When Mg5N2TeBr2 [I4/mmm] is calculated with r2SCAN+rVV10, the shear modulus is 28 GPa and the Young's modulus is 67 GPa. In the lab, CeIrSi (P213) shows a volume of 20.75 Å³/atom (diffraction). We ran DFT-r2SCAN on CeIrSi [P213] and found that its volume is 21.3 Å³/atom. We ran DFT-r2SCAN on monoclinic Fe1 Rh1 Sb4 [P2/m] and found that its theoretical band gap is 0.00 eV. When orthorhombic TlIO$_3$ (thallous iodate) [Pnma] is calculated with r2SCAN+rVV10, the magnetic moment is 0.00 μB/atom. When orthorhombic S11 Se1 V6 [Pmn2$_1$] is calculated with r2SCAN+rVV10, the theoretical band gap is 0.12 eV. When monoclinic Li3 O9 Ti4 [C2/m] is calculated with DFT-r2SCAN, the density is 3.83 g/cm³, the cohesive energy is 6.04 eV/atom and the states at Fermi level is 0.16 per eV per atom. When tetragonal Ni1 W1 [I4$_1$/amd] is calculated with DFT-r2SCAN, the magnetic moment is 0.47 μB/atom. When RbCaCl3 [R-3c] (start: r²SCAN) is calculated with GW (G0W0 from r2SCAN), the theoretical band gap is 8.62 eV. When orthorhombic Mo2 Re1 V1 [Immm] is calculated with DFT-r2SCAN, the density is 12.08 g/cm³, the energy above competing phases is 42 meV/atom, the cohesive energy is 6.05 eV/atom and the states at Fermi level is 0.51 per eV per atom. When cubic Fe6 Ga1 Ge1 [Fm$\bar{3}$m] is calculated with DFT-r2SCAN, the largest atomic moment is 2.65 μB, the magnetisation is 1.79 T, the size of the spin polarisation at Fermi level is 8 % and the lead of parallel spins over the best other order is 158 meV per magnetic atom. We ran DFT-r2SCAN on rhombohedral Cu3 S3 Sc1 [R$\bar{3}$] and found that its volume is 16.2 Å³/atom. When FeV(BO3)2 [R-3] is calculated with r2SCAN+U, the theoretical least direct gap is 1.43 eV.